Calculated properties

InFeB2O6 (R-3), Pb substituting for In, 1 in 4
functional: r²SCAN
remark: not the ground state
theoretical width of the largest electronic gap close to EF: 0.281 eV
theoretical E_gap (HOMO-LUMO): 0.281 eV

WSTe, bismuth substitutional on tellurium (Bi_Te) in a sheet, site fraction 1/12
functional: r²SCAN
theoretical width of the largest electronic gap close to EF: 0.806 eV
theoretical E_gap (HOMO-LUMO): 0.245 eV

BeZn3O4 (Pmn2_1, No. 31), silver substitutional on zinc (Ag_Zn) (site 1 of 2), site fraction 1/12
functional: HSE
theoretical width of the largest electronic gap close to EF: 1.818 eV
theoretical E_gap (HOMO-LUMO): 1.078 eV
total spin magnetic moment of the cell: 1 μ_B
highest spin moment of any atom: 0.386 μ_B

Pb5Sn3S4Se4 (Pmm2, No. 25)
functional: HSE
theoretical width of the largest electronic gap close to EF: 0.470 eV
theoretical E_gap (HOMO-LUMO): 0.470 eV

TiSi5C6 (R3, No. 146), neutral carbon-on-silicon antisite (C_Si) (site 1 of 3), supercell of 48 atoms
functional: DFT-LDA
theoretical width of the largest electronic gap close to EF: 1.485 eV
theoretical E_gap (HOMO-LUMO): 1.485 eV

Ga2SeTe2 (Cm)
functional: TASK
theoretical width of the largest electronic gap close to EF: 0.664 eV
theoretical E_gap (HOMO-LUMO): 0.664 eV
lab value: Ga2SeTe2 (defect zincblende, vacancies without long-range order, F-43m): band gap = 1.27 eV (optical transmission and reflectance)

MgCdHg2Se4 (I-42m)
functional: HSE
theoretical width of the largest electronic gap close to EF: 1.097 eV
theoretical E_gap (HOMO-LUMO): 1.097 eV

Hf2Se3Te (Pm), neutral Se-on-Te antisite, 24-atom cell
functional: r2SCAN+D3(BJ)
theoretical width of the largest electronic gap close to EF: 0.440 eV
theoretical E_gap (HOMO-LUMO): 0.440 eV

Ba2BiTaO6 (C2/m, No. 12), niobium substitutional on bismuth (Nb_Bi), site fraction 1/4
functional: r2SCAN+D3(BJ)-ATM
theoretical width of the largest electronic gap close to EF: 1.374 eV
theoretical E_gap (HOMO-LUMO): 0.274 eV
lab value: Ba2BiTaO6 (R-3): band gap = 3.2 eV (film, 40 nm, optical absorption)

Na2PbMnBr6 (R3, No. 146), neutral lead-on-bromine antisite (Pb_Br) (site 2 of 2), supercell of 30 atoms
functional: HSE
theoretical width of the largest electronic gap close to EF: 1.668 eV
theoretical E_gap (HOMO-LUMO): 0.904 eV
total spin magnetic moment of the cell: 16 μ_B
highest spin moment of any atom: 4.566 μ_B

Ac2PH2Br (P-3m1, No. 164), neutral phosphorus vacancy defect (v_P), supercell of 24 atoms
functional: MS1
theoretical width of the largest electronic gap close to EF: 1.066 eV
theoretical E_gap (HOMO-LUMO): 0.000 eV

alpha-rhombohedral B, oxygen at a substitutional site (O_B) (7-fold site), site fraction 1/48
functional: HSE
theoretical width of the largest electronic gap close to EF: 0.736 eV
theoretical E_gap (HOMO-LUMO): 0.736 eV
total spin magnetic moment of the cell: 1 μ_B
highest spin moment of any atom: 0.219 μ_B
lab value: undoped B (β, R-3m): band gap = 1.5 eV (300 K)

HfZr3S7Se (P3m1, No. 156), scandium substitutional on zirconium (Sc_Zr) (site 1 of 3), site fraction 1/9
functional: rev-vdW-DF2
remark: doubtful
theoretical width of the largest electronic gap close to EF: 0.354 eV

Y4OsBr4 (C2/c, No. 15), cobalt substitutional on osmium (Co_Os), site fraction 1/4
functional: r²SCAN
theoretical width of the largest electronic gap close to EF: 0.391 eV
theoretical E_gap (HOMO-LUMO): 0.391 eV

BeCu2SiTe4 (I-42m, No. 121), zinc substitutional on copper (Zn_Cu), site fraction 1/8
functional: HSE
theoretical width of the largest electronic gap close to EF: 0.612 eV
theoretical E_gap (HOMO-LUMO): 0.000 eV

Sr4PBiO (I4mm, No. 107), tin substitutional on bismuth (Sn_Bi), site fraction 1/5
functional: HSE
theoretical width of the largest electronic gap close to EF: 1.361 eV
theoretical E_gap (HOMO-LUMO): 0.000 eV

Cs2Ag2TiS4 (P4_2/mcm, No. 132), antimony substitutional on titanium (Sb_Ti), site fraction 1/4
functional: HSE
remark: doubtful
theoretical width of the largest electronic gap close to EF: 0.756 eV
lab value: undoped Cs2Ag2TiS4 (P42/mcm): band gap = 2.44 eV (optical absorption)

FePO4 (P-1, No. 2)
functional: HLE16
theoretical width of the largest electronic gap close to EF: 1.772 eV
theoretical E_gap (HOMO-LUMO): 1.772 eV

In2Se5 (P1), S substituting for Se (site 4 of 5), 1 in 20
functional: DSH+SOC
theoretical width of the largest electronic gap close to EF: 2.063 eV
theoretical E_gap (HOMO-LUMO): 2.063 eV

ordered Cd0.75Zn0.25O (Pmn2_1, No. 31), gold substitutional on cadmium (Au_Cd) (site 1 of 2), site fraction 1/12
functional: r2SCANh
theoretical width of the largest electronic gap close to EF: 0.881 eV
theoretical E_gap (HOMO-LUMO): 0.881 eV
total spin magnetic moment of the cell: 1 μ_B
highest spin moment of any atom: 0.317 μ_B
lab value: undoped Cd0.75Zn0.25O (alloy, Fm-3m): optical gap = 2.8 eV

cubic Ca2Sn (Fm-3m)
functional: evGW0@r2SCAN
theoretical width of the largest electronic gap close to EF: 0.988 eV
theoretical E_gap (HOMO-LUMO): 0.988 eV
lab value: Ca2Sn (Pnma): band gap = 0.9 eV (298 K)

In2Ga2Al3Sb7 (Imm2, No. 44)
functional: HSE
theoretical width of the largest electronic gap close to EF: 1.124 eV
theoretical E_gap (HOMO-LUMO): 1.124 eV

TlPO3 (P2_1/c, No. 14), neutral oxygen vacancy defect (v_O) (site 3 of 3), supercell of 40 atoms
functional: RS-DDH+SOC
theoretical width of the largest electronic gap close to EF: 5.946 eV
theoretical E_gap (HOMO-LUMO): 5.946 eV

ordered AlP0.8As0.2 (Cm, No. 8), neutral phosphorus-on-arsenic antisite (P_As), supercell of 50 atoms
functional: HSE
theoretical width of the largest electronic gap close to EF: 2.202 eV
theoretical E_gap (HOMO-LUMO): 2.202 eV